## Ta2NbC3(0 0 1) slab (Immm, #71), 9.5 Å thick film
PBEsol results
E_surf: 3.80 J m-2

## LuNi4P2 (P42/mnm, #136)
PBEsol results
a-axis length: 6.941 Å
unit cell dimension c: 3.545 Å
ρ: 9.173 g cm⁻³
mean nearest-neighbor separation: 2.329 Å
minimum atomic pair distance r_min: 2.260 Å
lab value: a = 7.047, c = 3.583 Å (powder X-ray diffraction)

## Cd6S3TeSe2 (P31m, #157)
PBE results
average electron effective mass: 0.08 mₑ

## rock-salt LuBi(0 0 1) slab, 12.3 Å thick film
LDA results
density of states N(E) averaged over approximately E_F ± 0.2 eV: 0.135 states/eV per atom

## AlRe3 (Fm-3m, #225)
PET-OMAD-S (machine-learned potential) results
V/N: 14.2 Å3/atom

## Zr2VCoH6 (Amm2, #38)
PBE results
density of states N(E) averaged over approximately E_F ± 0.4 eV: 0.443 states/eV per atom
spin polarisation of the electronic states near the Fermi level: -9.46 %
largest local magnetic moment (spin contribution): 0.642 μ_B

## ordered Hf0.4Zr0.6S2, substitutional P on the S site (P_S) (site 2 of 5) in a sheet, 1-in-20 replacement
r²SCAN results
remark: doubtful
total spin moment per cell: 0.333 μ_B
largest local magnetic moment (spin contribution): 0.069 μ_B

## wurtzite BP (P63mc), (10-10) surface, 11.1 Å film
LDA results
remark: doubtful: it includes the strain energy of another functional's geometry
E_surf: 1.74 J m-2

## Hf2PtCu(1 1 0) slab (P4/mmm, #123), 9.4 Å thick film
optB88-vdW results
vacuum work function: 4.30 eV

## GaB2As3 (P3m1, #156), neutral F interstitial (F_i), 36-atom simulation cell
PBEsol results
density of states N(E) averaged over approximately E_F ± 0.4 eV: 0.063 states/eV per atom

## InBPAs(11-20) slab (P3m1, #156), 3.7 Å thick film
PBEsol results
ionization potential: 5.39 eV

## Ni2MnGa (I4/mmm), (100) surface, 7.6 Å film
PBE results
E_surf: 1.75 J m-2